Calculated properties

r2SCAN+rVV10 gives SnGeTeSe [P21/m] an atomic volume of 27.5 Å³ per atom.
HSE gives Be2AlAsSe2 [Cmc21] an atomic volume of 18.9 Å³ per atom.
r²SCAN gives cubic AlKLaNbO₆ [F4̄3m, no. 216] an atomic volume of 11.8 Å³ per atom.
r²SCAN predicts that LaGaN2 [P21/c] has an atomic volume of 15.2 Å³ per atom.
r²SCAN gives orthorhombic AuZn₂ [Pnma, no. 62] an atomic volume of 15.5 Å³ per atom.
r²SCAN predicts that orthorhombic F₅PdTl [P2₁2₁2₁, no. 19] has an atomic volume of 15.5 Å³ per atom.
r²SCAN predicts that tetragonal O₃RaTi [P4mm, no. 99] has an atomic volume of 13.9 Å³ per atom.
r²SCAN gives tetragonal NiRuSi₄ [P4/mmm, no. 123] an atomic volume of 13.9 Å³ per atom.
r2SCAN+U gives monoclinic Cs₄Cu₂HgO₄ [C2/m, no. 12] an atomic volume of 26.0 Å³ per atom.
GGA-PBEsol predicts that LiBe3Al2 [P63/mmc] has an atomic volume of 11.4 Å³ per atom.
rev-vdW-DF2 gives orthorhombic BiCFO₃ [Amm2, no. 38] an atomic volume of 12.9 Å³ per atom.
r2SCAN+rVV10 gives trigonal Mg₅OS₄ [P3m1, no. 156] an atomic volume of 16.8 Å³ per atom.
HSE gives rock-salt tin monoselenide [Fm3̄m, no. 225] an atomic volume of 27.1 Å³ per atom. When it is measured, the volume is 27.27 Å³/atom (diffraction).
r²SCAN gives rhombohedral Bi₃LaS₉Se₃Sn₃ [R3c, no. 161] an atomic volume of 26.6 Å³ per atom.
rev-vdW-DF2 gives trigonal CHf₂S₂ [P3̄m1, no. 164] an atomic volume of 17.8 Å³ per atom.
HSE gives triclinic ordered CsSn₂.₅Si₁.₅B₈N₈F₁₂ [P1, no. 1] an atomic volume of 15.7 Å³ per atom.
r²SCAN gives Tl2La2GeSiO8 [P21] an atomic volume of 14.9 Å³ per atom.
r²SCAN gives tetragonal magnesium silicon nitride [P4₁2₁2, no. 92] an atomic volume of 10.8 Å³ per atom.
r²SCAN gives tetragonal Cu₃SiTi [P4/nmm, no. 129] an atomic volume of 12.8 Å³ per atom.
r²SCAN predicts that trigonal COTc₃ [P3̄m1, no. 164] has an atomic volume of 11.7 Å³ per atom.
r²SCAN predicts that TiTaNiAl5 [Pmm2] has an atomic volume of 14.8 Å³ per atom.
B3LYP predicts that triclinic Al₃B₂Li₅Te₁₀ [P1, no. 1] has an atomic volume of 31.7 Å³ per atom.
r²SCAN predicts that orthorhombic aluminum antimonate [Cmm2, no. 35] has an atomic volume of 10.2 Å³ per atom.
r²SCAN gives cubic GeMnPt [F4̄3m, no. 216] an atomic volume of 17.5 Å³ per atom.
r²SCAN predicts that orthorhombic AuCa₂Cu₉ [Imm2, no. 44] has an atomic volume of 15.3 Å³ per atom.
r²SCAN gives monoclinic N₅Si₄ [C2/m, no. 12] an atomic volume of 12.7 Å³ per atom.
r²SCAN gives tetragonal magnesium bismuthide [P4₂/nmc, no. 137] an atomic volume of 31.3 Å³ per atom.
r2SCAN+rVV10 gives orthorhombic Cs₂P₂Pd [Cmcm, no. 63] an atomic volume of 31.1 Å³ per atom.
r²SCAN gives trigonal Co₅Hf₄NaSb₄Te₂Ti [P3m1, no. 156] an atomic volume of 19.6 Å³ per atom.
r²SCAN predicts that rhombohedral C₃Cd₄Ti₅ [R3̄m, no. 166] has an atomic volume of 15.1 Å³ per atom.
r²SCAN predicts that tetragonal AgHgPd₂ [I4/mmm, no. 139] has an atomic volume of 16.8 Å³ per atom.
rev-vdW-DF2 gives hexagonal C₃InTe [P6̄m2, no. 187] an atomic volume of 20.3 Å³ per atom.